Crystal  Symmetry  System  Method  Remark  Result  experimental value
hafnium germanide HfGe  P2₁/m  -  r²SCAN  -  ΔHf -0.68 eV per atom  -
iridium silicide Ir₃Si  Cmcm  (131)-oriented surface  r²SCAN  on (131), with the saddle 0.31 eV below the gas  ΔE‡_diss from H₂O(g) (r²SCAN) 0.00 eV  -
SiPSe  P2₁/c  -  r2SCAN+rVV10  -  ΔHf -0.32 eV per atom  -
tin oxide Sn₅O₆  Cc  -  r²SCAN  -  net magnetic moment μ 0.00 Bohr magnetons per atom  -
Ac₃BSe₆  Cmc2₁  -  r²SCAN  -  bulk modulus K 49 GPa  -
barium zirconium aluminum germanide BaZr₁₂Al₂Ge  Cmcm  -  r²SCAN  -  ρ_calc 6.05 g cm⁻³; signed distance to the hull of all other phases (positive above) 79 meV atom⁻¹; cohesive energy of the solid 5.31 eV per atom; total density of states (TDOS) at EF 0.89 per eV per atom  -
Li2Tl3AgIn6Se12  C2/m  -  r2SCAN+rVV10  -  modulus of rigidity 27 GPa; Young's modulus (Y) 70 GPa  -
potassium zinc hydride KZn₂H₅  Pnma  -  r²SCAN  -  net magnetic moment μ 0.00 Bohr magnetons per atom  -
anorpiment (As2S3)  P-1  -  r2SCAN+rVV10  -  minimum interband spacing to the next-higher band over near-edge electron states 0.17 eV; electron effective mass in the lightest direction 0.50 m_0; electron effective mass in the heaviest direction 2.44 m_0; splitting between the spin-up and spin-down conduction band minima 0.00 eV; energy separation to the next conduction band at the CBM 0.36 eV; minimum VB1–VB2 splitting over states near the VBM 0.26 eV  -
(311) intermetallic MgHfPtZn surface  F4̄3m  -  r²SCAN  may be polar  surface energy 1.53 J m-2  -
MoZn₄In₇Sn₄P₁₅Cl  P1  -  r2SCANh  -  ΔHf -0.29 eV per atom  -
Zr₃SiC  Cmcm  -  r²SCAN  -  net magnetic moment μ 0.00 Bohr magnetons per atom  -
copper platinum tin telluride CuPt₃Sn₄Te₄  P1  -  rev-vdW-DF2  -  theoretical energy gap 0.00 eV  -
(110) intermetallic Zr₁₆Au₁₇In₁₅ surface  I4̄3m  -  RPBE  -  ΔE_O (RPBE) -2.06 eV  -
Pd2InGa  P4/mmm  -  r²SCAN  -  net magnetic moment μ 0.00 Bohr magnetons per atom  -
intermetallic Ta₁₉Nb₄PbBi  P4mm  non-spin-polarized  r²SCAN  -  ρ_calc 14.68 g cm⁻³; cohesive energy of the solid 7.26 eV per atom; total density of states (TDOS) at EF 1.148 per eV per atom  -
barium calcium zirconium oxide BaCaZr₂O₆  Pmn2₁  -  r²SCAN  -  bulk modulus K 153 GPa  -
silicon monophosphide  P4/m  -  HSE  -  theoretical energy gap 1.87 eV  SiP (Cmc21): band gap 1.71 eV
intermetallic LaNb₂Al₄  I4/mmm  -  r²SCAN  -  modulus of rigidity 57 GPa; Young's modulus (Y) 144 GPa  -
Rb3Ti8O17  Cm  -  r²SCAN  -  modulus of rigidity 55 GPa; Young's modulus (Y) 142 GPa  -
PbAsO₂I  Cc  -  HSE06+D3  -  net magnetic moment μ 0.00 Bohr magnetons per atom  -
zinc silicon nitride  P3m1  -  r2SCAN, without spin-orbit coupling, over all directions  -  effective mass of electrons 0.32 m_0  -
tantalum gold carbide Ta₃Au₂C₂  P6₃/mmc  -  r²SCAN  -  net magnetic moment μ 0.00 Bohr magnetons per atom  -
Ti₅SiSb₃  P6₃/mcm  -  r²SCAN  -  ΔHf -0.65 eV per atom  -
TiNi2Pt10Zn3  P4/mmm  (101) surface  r²SCAN  -  r2SCAN molecular adsorption energy of H₂O -1.05 eV  -
MgIn2Te4  Pmn21  -  r2SCAN+rVV10  -  ΔHf -0.60 eV per atom  -
sodium copper molybdenum oxide Na₁₅CuMo₈O₃₂  R3̄m  (101̄1)-oriented surface  r²SCAN  -  surface energy 0.54 J m-2  -
InGa3(BO3)4  C2/c  -  HSE  -  theoretical minimum direct band gap 5.19 eV  -
lithium magnesium aluminum telluride LiMg₁₅Al₂Te₁₈  P1̄  substitutional sodium impurity at the magnesium site (Na_{Mg})  the study of a defect (r2SCAN, against HSE06's band edges)  -  dopant formation energy at mid-gap 0.57 eV  -
Ga11AlO18  P3  -  r2SCAN+rVV10  -  ΔHf -2.24 eV per atom  -
(100) CoGeSe surface  P2₁/c  -  r²SCAN  on (100), next to Co and Se  ΔE‡_diss from H₂(g) (r²SCAN) 0.9 eV; r2SCAN E_act for H₂_ads dissociation 1.49 eV; H₂ dissociation TS energy (r2SCAN) 0.90 eV; adsorption energy ΔE_ads of H₂ dissociated into neighboring fragments, calculated with r2SCAN 0.24 eV  -
(111) ordered Ba₀.₅Ca₀.₅H₂ surface  P2₁/m  -  r²SCAN  -  surface energy 0.39 J m-2  -